First-principles data

formula & space group & system & method & result & measured \\
\hline
orthorhombic Sn4Pd & Ccce, #68 & - & DFT (PBEsol) & volume per atom 23.6 A^3/atom & volume = 23.55 Å³/atom (diffraction) \\
monoclinic Ni2Pd2Fe6CoMn & Pm, #6 & periodic 1/1 multilayer & OFR2 & D(E) averaged from about 0.4 eV below to about 0.4 eV above EF 0.975 states/eV per atom; spin polarization around the Fermi energy -32.43 %; maximum spin magnetic moment on a single atom 2.774 Bohr magnetons & - \\
tetragonal GaCr4 & I4/m, #87 & - & r2SCAN meta-GGA & a 6.377 angstrom; unit-cell parameter c 2.880 angstrom; volumetric mass density 7.875 g/cm3; mean NN distance 2.443 angstrom; average distance from Ga to its 14 nearest neighbors 2.660 angstrom & - \\
bcc gold & - & - & DFT-LDA & D(E) averaged from about 0.4 eV below to about 0.4 eV above EF 0.272 states/eV per atom & - \\